Computed values

Crystal  Space group  Case  measured  Functional  Remark  Result
AuZn  I41/amd  -  AuZn (Pm-3m): volume 15.58 Å³/atom (diffraction)  LDA  -  V/N 15.0 Å³/atom
BaMgBiF  P4/nmm  -  -  r2SCAN+D3(BJ)  without LO-TO splitting  ω_max(Γ) 275 cm⁻¹
GaSc2  I4/mmm, #139  -  -  PBEsol  doubtful  out-of-plane (c-axis) ρλ product 30.92 10⁻¹⁶ Ω m²
lithium metatantalate  C2/m, #12  -  -  r2SCAN+D3(BJ)-ATM  without LO-TO splitting  ω_max(Γ) 906 cm⁻¹
Al3GaAs2Sb2  P3m1, #156  +3.38% shear strain between [0001] and [11-20]  -  PBEsol  -  lowest zone-center optical phonon frequency (negative if imaginary) 39.91 cm⁻¹
Ga3BP4  R3m, #160  at 10 GPa  -  r2SCAN  -  V/N 16.6 Å³/atom
sphalerite-type cadmium(II) selenide  -  -1% uniaxial strain along [110]  unstrained CdSe (sphalerite, F-43m): band gap 1.7 eV (300 K, direct)  M08-HX  -  computed band gap 3.73 eV
CuCa4  Pm-3m, #221  -  -  LDA  -  electronic DOS in a window of about ±0.2 eV centered on the Fermi energy 0.998 states/eV per atom
HgW8  I4/mmm, #139  +2.4% uniaxial strain along [001]  -  CHGNet 0.3.0 (machine-learned potential)  without LO-TO splitting  ω_max(Γ) 173 cm⁻¹
AgLaTe  P4/nmm, #129  +0.75% uniaxial strain along [100]  -  PBEsol  -  V/N 28.2 Å³/atom
In4N3P  P3m1, #156  -  -  r2SCAN  -  crystallographic density Dx 6.209 g/cm3; nearest-neighbor distance averaged over all atoms 2.209 Å; cell parameter a 3.678 Å; cell parameter along the c axis 12.15 Å; ⟨dNN⟩ (P site, 4-fold coordination) 2.474 Å
In2Zr  Fddd, #70  -  -  MACE-MPA-0 (machine-learned potential)  -  lowest zone-center optical phonon frequency (negative if imaginary) 45.27 cm⁻¹
gamma-caesium lead iodide  -  -1.6% uniaxial strain along [100]  unstrained CsPbI3 (Pnma): volume 44.51 Å³/atom (295 K, diffraction)  PBEsol  -  V/N 43.5 Å³/atom
CrB-type zirconium monosilicide  -  -  -  r2SCAN+SOC  -  electronic DOS in a window of about ±0.2 eV centered on the Fermi energy 0.268 states/eV per atom
silicon(IV) oxide  P6_322, #182  +1.6% uniaxial strain along [0001]  unstrained SiO2 (P3221): volume 12.58 Å³/atom (298 K, diffraction)  HSE06  -  V/N 16.0 Å³/atom
LuMgNO  Pmma, #51  -  -  HSE06  without LO-TO splitting  ω_max(Γ) 554 cm⁻¹